* MgCaBa6 (space group I4/mmm): PBEsol volume per atom 51.0 A^3/atom
* AlTi4C2S (space group P-6m2): PET-MAD-S 1.6 (machine-learned potential) volume per atom 13.2 A^3/atom
* BiAg3O4 (space group P-43n): r²SCAN volume per atom 14.4 A^3/atom
* MoTa6 (space group I4/mmm): EAM (force field) volume per atom 17.6 A^3/atom
* Ta5Ru (space group C2/m): PBEsol volume per atom 16.8 A^3/atom
* SiGeC2 (space group Pmn2_1): r²SCAN volume per atom 11.6 A^3/atom
* Rh3Co7 (space group Amm2): PBEsol volume per atom 11.5 A^3/atom
* Ir4Rh6NiPt3 (space group P1): PET-OMat-S (machine-learned potential) volume per atom 14.3 A^3/atom
* Sr2SnO4 (strontium orthostannate) (space group Fddd): AM05 volume per atom 17.8 A^3/atom
* YInO3 (space group Pnma): r²SCAN+D3(BJ) volume per atom 12.8 A^3/atom; vs experiment: YInO3 (P63cm): volume 13.86 Å³/atom (diffraction)
* AlAg6In (space group P4/mmm): r²SCAN volume per atom 17.5 A^3/atom
* MgCs2Cl4 (space group I4/mmm): r²SCAN volume per atom 31.4 A^3/atom; vs experiment: MgCs2Cl4 (Pnma): volume 34.72 Å³/atom (diffraction)